{"formula": "Ru6WV", "sg": "P-6m2", "case": "neutral antisite vanadium on the ruthenium sublattice (site 1 of 2), cell size N_atoms = 24", "xc": "HSEsol", "mean density of states in a window of roughly ±0.4 eV centred on EF [states/eV per atom]": 0.734}
{"formula": "(100) EuHBr surface", "sg": "P4/nmm", "case": "thickness t = 4.1 Å", "xc": "HISS", "calculated bandgap energy [eV]": 3.00}
{"formula": "Pt5Rh3", "sg": "I4/mmm", "xc": "GAM", "remark": "doubtful: it includes the strain energy of another functional's geometry", "formation energy per atom [eV per atom]": 0.02}
{"formula": "AgPd3Hf2", "sg": "P4mm", "case": "neutral silver vacancy, cell size N_atoms = 24", "xc": "HSE12s", "mean density of states in a window of roughly ±0.4 eV centred on EF [states/eV per atom]": 0.379}
{"formula": "Li3N", "sg": "P6/mmm", "case": "C substituting for N, 1 in 8", "xc": "WC", "net μ_spin per cell [μB]": 0.967, "maximum spin magnetic moment on a single atom [μB]": 0.204}
{"formula": "(10-10) Fe3Zr2Si surface", "sg": "P63/mmc", "case": "thickness t = 12.8 Å", "xc": "DFT-r2SCAN", "work function φ [eV]": 3.87}
{"formula": "MgSc2SnO6", "sg": "P-3m1", "xc": "rigid-ion Morse (force field)", "elastic stiffness constant C44 [GPa]": 15.76, "polycrystalline Poisson's ratio ν (Hill average)": 0.420, "polycrystalline P-wave velocity [km s⁻¹]": 6.573, "shear sound speed (polycrystalline) [km s⁻¹]": 2.437, "ΘD (elastic) [K]": 353.7}
{"formula": "ordered ZrS1.5Se0.5", "case": "phosphorus substituting for sulfur (site 1 of 3) in a sheet, substituted fraction x = 1/18", "xc": "optPBE-vdW", "work function φ [eV]": 6.47}
{"formula": "KCd4As3", "sg": "R-3m", "xc": "DFT-r2SCAN", "unit-cell edge length a [Å]": 4.499, "unit cell dimension c [Å]": 36.19, "measured": "a = 4.471, c = 35.91 Å (200 K, diffraction)"}
{"formula": "KScTe4", "sg": "P4/nbm", "xc": "PET-OMat-S (machine-learned potential)", "elastic stiffness constant C44 [GPa]": 9.92, "polycrystalline Poisson's ratio ν (Hill average)": 0.256, "polycrystalline P-wave velocity [km s⁻¹]": 3.141, "shear sound speed (polycrystalline) [km s⁻¹]": 1.798, "ΘD (elastic) [K]": 185.6}
{"formula": "Ni5O8", "sg": "R-3m", "case": "neutral oxygen interstitial, cell size N_atoms = 26", "xc": "r2SCAN+rVV10", "mean density of states in a window of roughly ±0.4 eV centred on EF [states/eV per atom]": 0.203, "degree of spin polarisation around EF [%]": 67.32, "net μ_spin per cell [μB]": 7.998, "maximum spin magnetic moment on a single atom [μB]": 1.675}
{"formula": "CuAu5", "sg": "Cmmm", "xc": "SOGGA", "mean density of states in a window of roughly ±0.2 eV centred on EF [states/eV per atom]": 0.274}